Calculated properties

| formula | space group | case | theory | remark | result | measured |
|---|---|---|---|---|---|---|
| CoCu | P-6m2 | uniaxial strain ∥ [11-20]: +1% | WC | - | total magnetic moment per atom 0.8 Bohr magnetons per atom | - |
| LuGa2AlS6 | R3 | (0001) plane strained biaxially by +4.5% | rev-vdW-DF2 | - | harmonic mean of the directional hole effective masses 0.530 m₀ | - |
| CdHgSTe | P4/mmm | - | r2SCAN+SOC | - | DOS within ~0.2 eV of EF 0.212 states/eV per atom | - |
| TiSi (titanium monosilicide) | Cmmm | (001)-plane biaxial strain: +2%, cell clamped out of plane | PBE | - | lowest optical phonon frequency at Γ (imaginary shown as negative) 115.3 cm⁻¹ | - |
| Pb2MgSeTe2 | I4mm | - | r²SCAN | - | formation energy per atom -0.7 eV atom⁻¹ | - |
| MgSn2ZnO4 | P4mm | - | HSE06@PBE | - | calculated minimum direct band gap 2.112 eV | - |
| monoclinic hafnium oxide | P21/c | (001) plane strained biaxially by +0.75% | PBE | - | lattice parameter a 5.179 Å; cell length b 5.229 Å; length of lattice vector c 5.295 Å; theoretical density 9.901 g/cm^3; mean nearest-neighbour distance 2.091 Å; shortest Hf–neighbor distance in the first coordination shell 2.058 Å | HfO2 (P21/c): a = 5.117, b = 5.175, c = 5.291 Å (on the paper's own axes); unstrained HfO2 (monoclinic, baddeleyite type, P21/c): density = 10.108 g/cm³ (298 K, X-ray density) |
| GeBi3SbSe7 | P3m1 | - | r2SCAN+rVV10 | - | electron effective mass 0.17 m₀ | - |
| TiCo | Pm-3m | at p = 4 GPa | r²SCAN | - | calculated band gap 0.0 eV | TiCo (Pm-3m) at ambient pressure: band gap = 0 eV (a metal, no gap) |
| double perovskite Ba2YBiO6 | Fm-3m | - | PBE | - | lowest optical phonon frequency at Γ (imaginary shown as negative) -118.0 cm⁻¹; relative permittivity εr (electronic contribution, averaged over directions) 4.792; n_avg (long-wavelength limit, mean over directions) 2.189; birefringence Δn (ne − no) 0.000 | - |
| Ni2BiSb | P-6m2 | - | SevenNet-0 (machine-learned potential) | without LO-TO splitting | highest-frequency Γ mode without LO–TO splitting 203 cm⁻¹ | - |
| Hf4VCN4 | R3m | - | SevenNet-l3i5 (machine-learned potential) | - | Voigt–Reuss–Hill shear modulus 107.6 GPa; VRH Young's modulus 282.4 GPa; single-crystal elastic constant C11 395.7 GPa; single-crystal elastic constant C12 193.6 GPa; single-crystal elastic constant C13 179.5 GPa; single-crystal elastic constant C33 366.1 GPa | - |
| MgY2C2 | P-6m2 | - | PET-OMat-S (machine-learned potential) | - | formation energy per atom 0.2 eV atom⁻¹ | - |
| lonsdaleite (carbon) | P63/mmc | (10-10) plane strained biaxially by -4.5% | non-SCC DFTB (tight binding) | - | atomic volume 5 Å³/atom | unstrained C (P63/mmc): volume = 5.66 Å³/atom (diffraction) |
| simple cubic tin | - | - | MS2 | - | DOS within ~0.2 eV of EF 0.548 states/eV per atom; mean carrier speed at the Fermi energy 13.42 10⁵ m/s | - |
| InB3Sb4 | P-43m | - | RPBE+D3 | doubtful | hardness (Vickers, empirical estimate) 7.061 GPa; longitudinal wave velocity of the polycrystalline aggregate 4.835 km s⁻¹; transverse sound velocity vt of the polycrystalline aggregate 2.820 km s⁻¹; Debye temperature derived from elastic moduli 330.4 K | - |